Computed values

HSE06+D3 predicts that ordered In0.125Ga0.875Te0.375Se0.625 in P3m1 (+3% biaxial strain in the (0001) plane, other dimensions held) has a calculated energy band gap of 0.75 eV.
HSE06+D3 predicts that B1 Ga1 N2 in P-6m2 (at 4 GPa) (remark: doubtful) has a hole effective mass (harmonic mean over directions) of 0.526 mₑ.
r²SCAN+rVV10 gives Pb4Ga4GeS12 in P-421c (+3.6% biaxial strain in the (001) plane) an elastic strain energy of 13.08 meV/atom and a half-trace of the in-plane stress tensor (compression negative) of 2.310 GPa.
HISS gives F6 Mg1 V1 in Cm a magnetic moment per atom of 0.12 μ_B/atom.
r2SCAN meta-GGA gives TaGe2 in Pnma (on the lattice of MoGe2) a ΘD (elastic) of 419.1 K.
DFT (PBEsol) predicts that Be2 Hf1 in P6/mmm (+1.5% uniaxial strain along [11-20]) (remark: without LO-TO splitting) has a highest optical phonon frequency at Γ of 626 cm⁻¹.
rev-vdW-DF2 gives HfSnS3Se in Cm (-0.8% uniaxial strain along [010]) a mean density of states in a window of roughly ±0.2 eV centred on EF of 0.164 states/eV per atom, an elastic strain energy of 0.348 meV/atom and a uniaxial stress (+ tensile, − compressive) of -0.718 GPa.
r2SCAN meta-GGA predicts that SnPt3Te8 in P2/m (-4.5% biaxial strain in the (010) plane, other dimensions held) has a nearest-neighbor distance averaged over all atoms of 2.690 Å, a d_min(Sn–first shell) of 2.831 Å and a maximum first-shell bond length around tin of 2.910 Å.
In experiments on In0.5Ga0.5P (alloy, F-43m), the electron mass is 0.092 m_e (film, optically detected cyclotron resonance). vdW-DF-cx predicts that ordered In0.5Ga0.5P in P3m1 (+0.75% biaxial strain in the (0001) plane) has an electron effective mass m* of 0.08 mₑ.
r2SCAN meta-GGA predicts that B1 C1 Cu2 In2 Rh4 in I4/mmm has an atomic volume of 13.4 A^3/atom.
DFT (PBEsol) predicts that Ag2 Al1 Cu1 in P4/mmm (on the lattice of Ni2CuAl) has a bulk modulus of 454 GPa.
HISS predicts that Fe1 Ga2 Mn1 Ni4 in P4/mmm has a magnetic moment per atom of 1.15 μ_B/atom.
DFT (PBEsol) gives L12 Fe3Al in Pm-3m an atomic volume of 11.7 A^3/atom.
r2SCAN meta-GGA predicts that half-Heusler TiNiGe in F-43m has a hole effective mass (harmonic mean over directions) of 0.799 mₑ.
HSE06 hybrid DFT gives Ti3Co2Cu in P4/mmm (+1.5% shear strain between [001] and [100]) a calculated energy band gap of 0.00 eV.
DFT (PBEsol) gives B1 Pt6 Y2 in Fm-3m a lowest zone-center optical phonon frequency (negative if imaginary) of 76.19 cm⁻¹.